Formula, Space group, Case, Functional, Remark, Result, measured
BiCu, #51, -, r2SCAN+D3(BJ), -, cell volume per atom 21.4 Å³/atom, -
Bi2Ag2CsRb3, #6, -, HSE06, -, calculated minimum direct band gap 1.415 eV, -
TiSn3SSe7, P3m1, -1.5% biaxial strain in the (0001) plane, HSE06+D3, -, (0001) out-of-plane strain 1.007 %, -
CaCsClBr2, #63, -, TASK, -, calculated minimum direct band gap 6.761 eV, -
Zn3Hg3SSe5, #156, "(0001) biaxial strain, ε = +3.6%", GW (G0W0@r2SCAN), -, calculated band gap 0.41 eV, -
K6H4ClF, C2/m, -, GGA-PBEsol, -, cell volume per atom 23.0 Å³/atom, -
chromium thiochloride (CrSCl), #156, at a pressure of 2 GPa, rev-vdW-DF2, -, ΔV/V -5.207 %, -
SrPtSn, P213, -, GGA-PBEsol, -, optical reflectance for 589 nm light 57.74 %; optical constant n at 589 nm 2.342; Im(ñ) at 589 nm 3.316; optical constant n at 193 nm 1.284; Im(ñ) at 193 nm 1.592, -
Al4GaN2As3, #119, -, SG4, doubtful, directionally averaged hole effective mass (harmonic mean) 0.410 m_e, -
Al2InScN4, #123, -, SCAN+rVV10, -, cell volume per atom 10.3 Å³/atom, -
elemental nitrogen (N), #20, at a pressure of 1.5 GPa, HSE06+D3, -, lowest photon energy hν with α ≥ 10 μm⁻¹ 10.01 eV; optical reflectance for 589 nm light 2.924 %; optical constant n at 589 nm 1.413; Im(ñ) at 589 nm 0.000; optical constant n at 193 nm 1.502; Im(ñ) at 193 nm 0.000, N2 (solid) at ambient pressure: refractive index 1.22 (4 K)
cubic perovskite TlNiF3, Pm-3m, -, sX-LDA, not the ground state, magnetization M 0.40 Bohr magnetons per atom, "TlNiF3 (6H, P63/mmc): saturation moment per atom 0.084 μB (77 K)"
CuAu-type copper indium disulfide, -, -, MS2, -, cell volume per atom 21.3 Å³/atom, CuInS2 (I-42d): volume 21.20 Å³/atom (diffraction)
VS2H, #160, -, rVV10, -, cell volume per atom 13.6 Å³/atom, -
perfluoronaphthalene (C10F8), -, -, revPBE0, -, calculated band gap 4.75 eV, -
In2Al4As5Sb, P3m1, +0.5% biaxial strain in the (0001) plane, GGA-PBEsol, -, effective mass of electrons 0.07 m_e, -
AuAgBa4O6, #63, -, r²SCAN, -, maximum first-shell bond length around oxygen 2.119 angstrom, -
trigonal GST147, -, strained +6.75% in shear between [11-20] and [1-100], r2SCAN+rVV10, -, average nearest-neighbour interatomic distance 2.973 angstrom; smallest first-neighbour distance of antimony 2.958 angstrom; maximum first-shell bond length around antimony 3.191 angstrom, -
RbSbF4, #5, -, HSE06, -, effective mass of electrons 1.33 m_e, -
UCo2Ni2Sn, Imm2, -, PET-OMat-S (machine-learned potential), -, cell volume per atom 14.2 Å³/atom, -
GaFe4Co8Si3, #221, -, PBEsol+DMFT, -, maximum long-time d-shell magnetic moment in the paramagnetic phase 2.549 μB; largest instantaneous d-electron local moment 2.752 μB, -
Cd3CaSe2Te2, #156, -, r²SCAN, -, directionally averaged hole effective mass (harmonic mean) 0.444 m_e, -
HfSeTe, #24, -, MACE-MPA-0 (machine-learned potential), -, ΔEf -0.78 eV/atom, -
Ag3TaSSe3, R3m, +2% biaxial strain in the (11-20) plane, HSE06, -, unit cell dimension c 11.31 angstrom; density 5.130 g/cm³; average nearest-neighbour interatomic distance 2.457 angstrom; smallest first-neighbour distance of selenium 2.450 angstrom; maximum first-shell bond length around selenium 2.694 angstrom; (11-20) out-of-plane strain -1.749 %, -